Formula  Case  Functional  Remark  ω_max(Γ) [cm⁻¹]  experimental value
2H-molybdenum ditelluride  under uniaxial strain of +1% in the [11-20] direction, other dimensions fixed  rev-vdW-DF2  without LO-TO splitting  282  unstrained MoTe2 (P63/mmc): highest zone-centre phonon = 290 cm⁻¹ (micro-Raman)